DFT results

Task: estimate the r²SCAN+rVV10 result for tetragonal Ac2O2Te(103) [I4/mmm].
Answer: surface energy 0.82 J/m²

Task: estimate the r²SCAN+rVV10 result for tetragonal Al2HgTe4(100) [I-4].
Answer: surface energy 0.50 J/m²

Task: estimate the r²SCAN result for TiNBr [P4/nmm].
Answer: bulk modulus 29 GPa

Task: estimate the r²SCAN result for tetragonal AlGaZn2Li4 [P-4m2].
Answer: density 3.66 g/cm³, energy above competing phases 1 meV/atom, cohesive energy 2.24 eV/atom and states at Fermi level 0.23 per eV per atom

Task: estimate the r²SCAN+rVV10 result for hexagonal SnMgTe2 [P63mc].
Answer: magnetic moment 0.00 μB per atom

Task: estimate the AMSET without the carriers' screening of phonons (r²SCAN's bands fitted to HSE06's, with spin-orbit coupling) result for orthorhombic Sn3TeSe2 [Pnma] (temperature: 600, bands: hse06, carriers: electrons, doping: 19).
Answer: rate at which polar phonons scatter electrons in the pure crystal at 600 K 78.8 per ps and Seebeck coefficient with 10¹⁹ electrons per cm³ at 600 K by AMSET -351 μV/K

Task: estimate the r²SCAN+rVV10 result for NaSc(SeO3)2 [P-3].
Answer: formation energy -1.82 eV per atom

Task: estimate the r²SCAN+rVV10 result for cubic Zn2Sc2O [Fd-3m].
Answer: magnetic moment 0.00 μB per atom

Q: What does r²SCAN give for inverse Heusler GaCoFe2(331)?
A: The surface energy is 2.12 J/m².

Task: estimate the HSE06 result for orthorhombic SnZrTe3 [Fddd].
Answer: volume 34.2 Å³ per atom

Task: estimate the r²SCAN result for delta-MoN [P63mc].
Answer: formation energy -0.51 eV per atom
In experiments on MoN (phase not stated), the formation enthalpy is -70 kJ/mol.

Task: estimate the r²SCAN+U result for rhombohedral FeScB2O6 [R-3].
Answer: shear modulus 93 GPa and Young's modulus 239 GPa

Task: estimate the AMSET without the carriers' screening of phonons (r²SCAN's bands fitted to HSE06's, with spin-orbit coupling) result for Sb2Te3 [C2/m].
Answer: Seebeck coefficient with 10¹⁹ electrons per cm³ at 600 K by AMSET -314 μV/K, rate at which polar phonons scatter electrons in the pure crystal at 600 K 59.4 per ps, share of polar phonons in the pure crystal's scattering of electrons at 600 K 90 % and conductivity with 10¹⁹ electrons per cm³ at 600 K by AMSET 181 S/cm

Q: What does r²SCAN give for monoclinic Ti8C3N4 [C2/m]?
A: The formation energy is -1.50 eV per atom.

Task: estimate the r²SCAN result for orthorhombic Co3FeNb2Sb3 [Imm2].
Answer: bulk modulus 156 GPa

Q: What does Eliashberg theory (on r²SCAN's linear response, with PBEsol's spin-orbit correction) give for orthorhombic Pa3ThC4 [Cmmm] (spin-orbit: if heavy)?
A: The superconducting temperature by isotropic Eliashberg theory in r2SCAN, with any correction for spin-orbit coupling is 10.5 K, the superconducting temperature by anisotropic Eliashberg theory in r2SCAN, with any correction for spin-orbit coupling is 13.6 K, the electron-phonon coupling λ in r2SCAN, with any correction for spin-orbit coupling is 0.83, the logarithmic mean energy of the phonons that couple in r2SCAN, with any correction for spin-orbit coupling is 23.2 meV, the Sommerfeld coefficient γ in r2SCAN, with any correction for spin-orbit coupling is 30.27 mJ/(mol K²) and the London penetration depth without defects in r2SCAN, with any correction for spin-orbit coupling is 70 nm.

Task: estimate the r²SCAN result for rhombohedral Ta4Ca3N8 [R-3m].
Answer: least plasma energy over polarisations 3.03 eV, ratio of the second-greatest to the greatest of the three principal plasma energies 1, share of sunlight that a flat surface absorbs 61 %, transmittance of daylight through a film 200 nm thick 23 %, plasmonic quality −ε1/ε2 at 555 nm 0.00 and reflectance at 555 nm 22 %

Task: estimate the HSE06 with spin-orbit coupling result for orthorhombic PdSeS [P212121].
Answer: spin splitting at the conduction edge in HSE06 6 meV, band gap with spin-orbit coupling in HSE06 0.52 eV, share of the valence edge's spins on one axis in HSE06 55 %, spin splitting at the valence edge in HSE06 0.000 meV, linear coefficient of the valence edge's spin splitting in HSE06 0.07 eV Å and excess of the least direct gap over the band gap with spin-orbit coupling in HSE06 0.74 eV
Measurements on PdSeS (alloy, Pbca) find a band gap of 0.65 eV.

Task: estimate the r²SCAN result for orthorhombic BiBe2Au4 [Cmcm].
Answer: calculated band gap 0.00 eV

Task: estimate the Boltzmann equation in PET-MAD, on a structure that the potential relaxed and DFT didn't result for SrBeAsH [P4/nmm] (temperature: 300, grain: 50).
Answer: mean lattice thermal conductivity at 300 K by the Boltzmann equation in a learned potential 11.78 W/(m K), lattice thermal conductivity in its best direction at 300 K by the Boltzmann equation in a learned potential 14.78 W/(m K), lattice thermal conductivity in its worst direction at 300 K by the Boltzmann equation in a learned potential 5.78 W/(m K), ratio of the best direction's lattice thermal conductivity to the worst's at 300 K by the Boltzmann equation in a learned potential 2.56, mean lattice thermal conductivity with one isotope of each element at 300 K by the Boltzmann equation in a learned potential 11.87 W/(m K) and mean width of the phonons, as a share of their frequency, at 300 K by the Boltzmann equation in a learned potential 1.36 %

Task: estimate the Boltzmann equation in r²SCAN, with N's mass set to 31 result for ZnGa2SnN4 [I-42m] (temperature: 300, mass of: N, mass: 31.0).
Answer: share of the lattice thermal conductivity that is tunnelling between modes at 300 K by the Boltzmann equation in r2SCAN, with one element's mass changed 0.41 %, share of the heat-carrying phonons' scattering that is by four-phonon collisions at 300 K by the Boltzmann equation in r2SCAN, with one element's mass changed 3.9 %, free path beyond which half of the heat is carried at 300 K by the Boltzmann equation in r2SCAN, with one element's mass changed 267.0 nm, lattice thermal conductivity along a at 300 K by the Boltzmann equation in r2SCAN, with one element's mass changed 55.35 W/(m K), lattice thermal conductivity along b at 300 K by the Boltzmann equation in r2SCAN, with one element's mass changed 55.35 W/(m K) and lattice thermal conductivity along c at 300 K by the Boltzmann equation in r2SCAN, with one element's mass changed 58.96 W/(m K)

Task: estimate the r²SCAN result for cubic PbDy3B(210) [Pm-3m].
Answer: work function 3.26 eV

Q: What does r²SCAN+rVV10 give for trigonal Sc2O2Se [P-3m1] (temperature: 300)?
A: The lattice thermal conductivity in its best direction at 300 K by the Boltzmann equation in r2SCAN is 14.39 W/(m K), the mean lattice thermal conductivity with one isotope of each element at 300 K by the Boltzmann equation in r2SCAN is 14.09 W/(m K), the share of the heat-carrying phonons' scattering that is by four-phonon collisions at 300 K by the Boltzmann equation in r2SCAN is 4.3 %, the free path beyond which half of the heat is carried at 300 K by the Boltzmann equation in r2SCAN is 31.4 nm, the lattice thermal conductivity along a at 300 K by the Boltzmann equation in r2SCAN is 14.39 W/(m K) and the lattice thermal conductivity along b at 300 K by the Boltzmann equation in r2SCAN is 14.39 W/(m K).

Task: estimate the r²SCAN result for trigonal AlSi3C3N [P3m1].
Answer: density 3.23 g/cm³, energy above competing phases 30 meV/atom and cohesive energy 6.26 eV/atom